formula & symmetry & system & theory & remark & result & experiment \\
\hline
NbPSe(100) & Immm & 3.4 Å film & PET-OMat-S (machine-learned potential) & - & surface energy 0.80 J m-2 & - \\
Au$_2$Ag$_5$PdIn$_2$ & Pm & - & LAK & - & computed electronic band gap 0.00 eV & - \\
Ge2SSe & - & neutral Se vacancy in a sheet, 32-atom cell & PBE & doubtful & conduction band minimum below the vacuum level 3.72 eV & - \\
hexagonal sodium antimonide & - & substitutional Mg on the Na site (11-fold site), 1 in 18 & PBEsol & doubtful & total spin magnetic moment of the cell 0.297 Bohr magnetons; max. atomic spin moment m$_s$ 0.012 Bohr magnetons & - \\
Si3GeN4O2 & P1 & - & WC & doubtful: it includes the strain energy of another functional's geometry & energy of mixing ΔE$_{mix}$ (reference states: Ge$_2$N$_2$O and Si$_2$N$_2$O, both in space group Cmc21) 1.535 meV/atom & - \\
Pt4Pd & C2/m & (100) surface, 12.0 Å film & PW91 & - & work function φ 5.41 eV & - \\
L12 AlFe$_3$ & Pm$\bar{3}$m & - & PBEsol & - & ΔH$_f$ -0.18 eV atom⁻¹ & AlFe3 (Fm-3m): formation enthalpy = -78 kJ/mol, or -0.202 eV/atom (assessed experimental data) \\
SrRh$_2$Ge$_2$(101) & I4/mmm & 3.9 Å film & r2SCAN & - & density of states within about 0.2 eV of the Fermi energy 0.723 states/eV per atom & - \\